CsAuTe (Pmma): calculated and measured properties

Volume: calculated: r²SCAN+rVV10 38.89 Å³/atom; GGA-PBEsol 38.49 Å³/atom; HSE 42.24 Å³/atom; HSEsol 39 Å³/atom; GGA-PBE 43 Å³/atom; PET-OMat-S (machine-learned potential) 43.44 Å³/atom; HSE06+D3 37.1 Å³/atom; PET-OMat-S+D3(BJ) (machine-learned potential) 39.18 Å³/atom; r²SCAN 41 Å³/atom; rev-vdW-DF2 39.36 Å³/atom | expt.: 39.55 Å³/atom (diffraction)